* alpha-cristobalite GeO2, temperature: 300, grain: 1: Boltzmann equation in r²SCAN isotropic average of the lattice thermal conductivity tensor at 300 K (Boltzmann transport, r2SCAN meta-GGA) 6.59 W m⁻¹ K⁻¹, lattice contribution to the thermal conductivity along the least conducting axis at 300 K, calculated by solving the BTE with the r²SCAN functional 5.44 W m⁻¹ K⁻¹, ratio of maximum to minimum directional lattice thermal conductivity at 300 K from the Boltzmann transport equation with the r2SCAN functional 1.63, ⟨Γ/ω⟩ (phonon BTE, r2SCAN, 300 K) 1.98 %, proportion of κL due to wave-like phonon tunnelling at 300 K (Boltzmann equation, r2SCAN) 5.70 %, κl,avg at T = 300 K and grain size d = 1 nm from r²SCAN Boltzmann transport calculations 1.09 W m⁻¹ K⁻¹ [measured: GeO2 (P42/mnm): thermal conductivity 52.9 W/(m K) (film, 1100 nm, along c, 300 K, time-domain thermoreflectance)]